GaNiTa [I4mm] | PBEsol | resistivity times mean free path, ρλ (mean over directions) 10.64 10⁻¹⁶ Ω m² | resistivity times mean free path, ρλ (in the basal plane) 10.61 10⁻¹⁶ Ω m² | resistivity times mean free path, ρλ (along c) 10.71 10⁻¹⁶ Ω m² | Poisson's ratio (Hill average) 0.323 | longitudinal speed of sound in a polycrystal 4.918 km/s | transverse speed of sound in a polycrystal 2.515 km/s
S2Se4Sn2Ti [P-3m1] | rVV10 (remark: without LO-TO splitting) | highest zone-center phonon frequency 271 cm-1
fluorite-type LaH2 [Fm-3m], +2% biaxial strain in the (110) plane | HSE06 | theoretical band gap 0.00 eV; vs lab value: unstrained LaH2 (Fm-3m): band gap = 0 eV (metallic, no gap)
α-boron [R-3m], under an applied pressure of 10 GPa | r2SCAN | change in volume -4.202 %
ordered Zr0.75Ti0.25CoSi [I4mm] | r2SCAN | formation energy -0.77 eV/atom
Cl6Li2RbY [R-3], shear strain of +1.8% between the [0001] and [1-100] directions | HSE06 | theoretical band gap 6.75 eV
1T-MnSe2 [P-3m1], +2.25% biaxial strain in the (0001) plane | rVV10 (remark: without LO-TO splitting) | highest zone-center phonon frequency 259 cm-1
Mg6OSe5 [P31m] | r²SCAN-L | mean electron effective mass 0.24 m_e
PbRuTeO6 [P312], at 10 GPa | MACE-MPA-0 (machine-learned potential) | volume 13.4 Å³/atom
Ge3SiSn2 [Cm] | PET-OMAD-S (machine-learned potential) | volume 25.9 Å³/atom
Hf2MgRh [P4mm], under an applied pressure of 6 GPa | r2SCAN | lattice constant a 3.173 Å | lattice constant c 7.189 Å | density 11.11 g/cm³ | mean distance to the nearest neighbour 2.786 Å | mean distance from the Hf site to its first shell of neighbours 3.072 Å
AlIrLiTa [F-43m], under an applied pressure of 8 GPa | PBEsol (remark: doubtful) | mean electronic relative permittivity 20.84 | long-wavelength refractive index (mean over directions) 4.565
Li2Se3Si [Imm2] | LDA | formation energy -0.84 eV/atom
Al3Ga2Mg3Zn [P-62m] | PBEsol | lowest optical phonon at the zone centre (negative if imaginary) 109.7 cm⁻¹ | resistivity from phonons at 300 K (in the basal plane) 13.23 μΩ cm | resistivity from phonons at 300 K (along c) 8.330 μΩ cm | electron-phonon coupling constant λ 0.370 | electrons' mean free path at 300 K 12.00 nm
ordered BaAs1.25P1.75 [P1] | TASK (remark: doubtful) | mean electron effective mass 0.71 m_e
ordered BiAsS0.5Te2.5 [R3m] | r²SCAN+rVV10 (remark: without LO-TO splitting) | highest zone-center phonon frequency 224 cm-1
wurtzite boron phosphide [P63mc] | PET-OMat-S (machine-learned potential) (remark: without LO-TO splitting) | highest zone-center phonon frequency 798 cm-1; vs lab value: BP (zinc blende, F-43m): highest zone-centre phonon = 794 cm⁻¹ (300 K, Raman scattering)
IrTi7 [Pm-3] | LAK | formation energy -0.17 eV/atom
Ba3SrTa2O9 [P-3m1], -1% biaxial strain in the (0001) plane | rVV10 | theoretical smallest direct gap 3.614 eV
Mg4O3Te5 [R3] | HSE06 (remark: doubtful: it includes the strain energy of another functional's geometry) | energy of mixing from MgO2 and MgTe2 in the Pa-3 structure 123.1 meV/atom
InGa2N2As [P3m1], at 5 GPa | PET-OMat-S (machine-learned potential) | volume 16.0 Å³/atom
As3Ga4N [Pmm2] | PET-MAD-S 1.6 (machine-learned potential) (remark: without LO-TO splitting) | highest zone-center phonon frequency 534 cm-1
O8SnZr3 [P-43m] | LDA | volume 10.9 Å³/atom
HfO6Sc2Zn [R3] | PBEsol | mean electron effective mass 1.46 m_e
Ga5P2As2Sb [R3m] | PBEsol | shear modulus (Hill average) 40.39 GPa | Young's modulus (Hill average) 101.3 GPa | elastic constant C11 127.2 GPa | elastic constant C12 44.04 GPa | elastic constant C13 33.71 GPa | elastic constant C33 141.4 GPa
CMoTi [P31m] | SCAN (remark: doubtful: it includes the strain energy of another functional's geometry) | formation energy -0.56 eV/atom
CuSn2 [Fm-3m] | HSE06 | volume 22.5 Å³/atom
SSe2Zn3 [I-4m2], +1.6% (001) biaxial strain | PET-MAD-S 1.6+D3(BJ) (machine-learned potential) | volume 21.6 Å³/atom
TiAl2 [Cmmm], -3% biaxial strain in the (100) plane, other dimensions held | HSE06 | lowest optical phonon at the zone centre (negative if imaginary) 235.2 cm⁻¹
INaPbSe [R3m] | r2SCAN | hole mass (harmonic mean over directions) 0.912 m_e
CuMo4Nb2Pt [Pmmm] | PBEsol | bulk modulus 247 GPa
Cd3GaIn2P3Se3 [Cm], +1.6% (010) biaxial strain, out-of-plane dimension fixed | PBEsol (remark: without LO-TO splitting) | highest zone-center phonon frequency 329 cm-1